## h-ScN (space group P63/mmc)
HSE06 results
calculated smallest direct gap: 2.313 eV
observed: ScN (rock-salt, Fm-3m): smallest direct gap = 2.1 eV

## ScGaN2 (space group R-3m)
PBE results
calculated smallest direct gap: 2.894 eV

## Mg3HgS2Se2 (space group Cm)
HSE06@PBE results
calculated smallest direct gap: 2.239 eV

## Cs2LiYF6 (space group Fm-3m)
PBE0@PBE results
calculated smallest direct gap: 10.95 eV

## Ga4AlAs5 (space group Imm2), -1.5% uniaxial strain along [100]
HSE06@PBE results
calculated smallest direct gap: 1.436 eV
observed: Al0.2Ga0.8As (alloy, F-43m): band gap = 1.76 eV (film, low temperature, -400 mV bias, photocurrent onset)

## NaCl-type BaO
GW (G0W0 from PBE) results
calculated smallest direct gap: 3.291 eV
observed: smallest direct gap = 3.98 eV (NaCl type, single crystal, 2 K, direct gap at X point)

## InSbTe3, 2D slab
revPBE results
calculated smallest direct gap: 1.076 eV

## SiO2 (space group Ima2)
HSE06@PBE results
calculated smallest direct gap: 7.694 eV
observed: SiO2 (P42/mnm): optical gap = 8.75 eV (single crystal, 290 K, optical absorption threshold)

## YSnSbS4, 2D slab, using the ScSnSbS4 cell parameters
HSEsol results
calculated smallest direct gap: 1.420 eV

## HfTiCl8 (space group P2)
GW (G0W0 from PBE) results
calculated smallest direct gap: 5.076 eV

## TlI (space group P63/mmc)
GW (G0W0 from PBE) results
calculated smallest direct gap: 4.051 eV
observed: TlI (Cmcm): band gap = 2.79 eV

## ZrO2 (space group P3_121)
LDA results
calculated smallest direct gap: 4.515 eV
observed: ZrO2 (monoclinic, P21/c): smallest direct gap = 5.3 eV (electron energy loss spectroscopy)